{"compound": "AlF3", "space_group": "P4/nmm", "method": "DFT (r2SCAN)", "volume per atom [A^3/atom]": 11.7, "experiment": "volume = 11.63 Å³/atom (diffraction)"}
{"compound": "Heusler DyPd₂Sn", "method": "DFT (r2SCAN)", "superconducting gap variation over the Fermi surface (r2SCAN) [%]": 47, "intrinsic coherence length ξ0 from r²SCAN [nm]": 44, "clean-limit London penetration depth [nm]": 70, "λ⟨ω²⟩ (r2SCAN) [meV²]": 58, "ω_log (r2SCAN) [meV]": 4.3}
{"compound": "NbMoGa₆", "space_group": "No. 123", "method": "DFT-PBEsol", "volume per atom [A^3/atom]": 15.1}
{"compound": "ordered Sn₀.₅Si₀.₅Se₂", "space_group": "No. 121", "method": "r2SCAN+rVV10", "shear modulus G [GPa]": 13, "E-modulus [GPa]": 33}